Simulation summary

SevenNet-0 (machine-learned potential) predicts that LuV2O6 (C2/m) (remark: doubtful: it relaxed to a cell whose proportions differ from the given one's by over 8%) has a volume of 15 A^3/atom.
r2SCAN gives tetragonal Al2CuRu (P4/mmm) an enthalpy of formation of -0.5 eV/atom.
r2SCAN gives cubic Fe7Re4RhSi4 (P-43m) an enthalpy of formation of 0.1 eV/atom.
SCAN0 gives trigonal CrF6MgRb (P312) a net magnetic moment μ of 0.3 μB/atom.
r2SCAN predicts that Ta2WCo9 (R3m) (+1.5% biaxial strain in the (10-10) plane) has a density of states within about 0.4 eV of the Fermi energy of 0.853 states/eV per atom, a strain energy Es of 8.269 meV atom⁻¹ and an average in-plane stress (tensile positive) of 7.641 GPa.
HSEsol predicts that cubic FeO6Pb2Ti (Fm-3m) has a net magnetic moment μ of 0.2 μB/atom.
HSE06 predicts that cubic InNiPtRu (F-43m) has a calculated band gap of 0.0 eV.
PBEsol predicts that Co7Nb6 mu phase has a net magnetic moment μ of 0.1 μB/atom.
PBEsol gives Sr2Ti2O5 (Pmmm) a volume of 13 A^3/atom.
r2SCAN predicts that hexagonal Bi2FeNb6 (P-62m) (-1.5% biaxial strain in the (11-20) plane) has a volume of 19 A^3/atom.
r2SCAN+rVV10 predicts that trigonal Hf2S8TaV (P3m1) has a net magnetic moment μ of 0.1 μB/atom.
SevenNet-0+D3(BJ) (machine-learned potential) gives tetragonal Hg2LiS4Tl (I-42m) a lowest optical-branch frequency at the BZ center (negative for an imaginary mode) of 23.29 cm⁻¹.
PBEsol+SOC gives cubic FeNd3Sn (Pm-3m) (remark: doubtful) a density of states within about 0.2 eV of the Fermi energy of 3.770 states/eV per atom, a maximum site-projected spin moment of 3.039 μB and a maximum magnitude of the site-projected orbital moment of 2.940 μB.
rev-vdW-DF2 predicts that trigonal SSeW (P3m1) (+1.5% biaxial strain in the (0001) plane) has a calculated Eg (direct) of 0.546 eV. In the lab, SSeW (alloy, P63/mmc) shows an optical gap of 1.77 eV (1 layer, micro-photoluminescence peak).
HSE06 predicts that trigonal Pt4S7Se3Zr (P3m1) has a calculated band gap of 0.2 eV.
rev-vdW-DF2 predicts that orthorhombic HgPbSe2 (Amm2) (at 1 GPa) has a density of states within about 0.2 eV of the Fermi energy of 0.322 states/eV per atom and a Fermi velocity averaged over the Fermi surface of 4.064 10⁵ m/s.